Task: estimate the HSE result for Bi3 S6 Sc1 in #206.
Answer: calculated energy band gap 2.51 eV

Q: What does HSE give for Mo1 O10 Ti1 V2 in #85?
A: The calculated energy band gap is 2.61 eV.

Q: What does HSE give for Hf3 K1 N9 O1 Sr4 Ti2 in #129?
A: The calculated energy band gap is 2.08 eV.

Task: estimate the HSE result for Li1 S4 Tl1 Zn2 in #121.
Answer: calculated energy band gap 2.42 eV

Task: estimate the HSE result for As2 Ba9 Se6 in #63.
Answer: calculated energy band gap 1.63 eV

Task: estimate the HSEsol result for Cl24 Li6 Na1 Pb8 in #2.
Answer: calculated energy band gap 1.91 eV

Q: What does HSE give for Cs2 Mg1 S4 Si1 in #70?
A: The calculated energy band gap is 4.37 eV.

Q: What does HSE give for high-temperature YBO₃ in #15?
A: The calculated energy band gap is 6.88 eV.

Q: What does HSE give for Ga1 Mn4 S4 Se4 in #216?
A: The calculated energy band gap is 0.27 eV.

Q: What does HSE give for Zn2VO4F in Pmn21?
A: The calculated energy band gap is 5.26 eV.

Task: estimate the r²SCAN+rVV10 result for Al1 Cs1 Te2 in #15.
Answer: calculated energy band gap 2.38 eV

Q: What does HSE give for Cu3MoAsSe3 in R3m?
A: The calculated energy band gap is 1.27 eV.

Task: estimate the HSE result for Eu1 Hf6 O16 W1 in #1.
Answer: calculated energy band gap 0.38 eV

Q: What does r²SCAN+U give for Li4CoFe3O8 in Pmma?
A: The calculated energy band gap is 0.96 eV.

In the lab, GaTe (C2/m) shows a band gap of 1.65 eV (micro-photoluminescence).
Q: What does an optimally tuned hybrid with spin-orbit coupling give for GaTe in R-3m?
A: The calculated energy band gap is 0.86 eV.

Q: What does r²SCAN give for N35 Ti29 in #87?
A: The calculated energy band gap is 0.00 eV.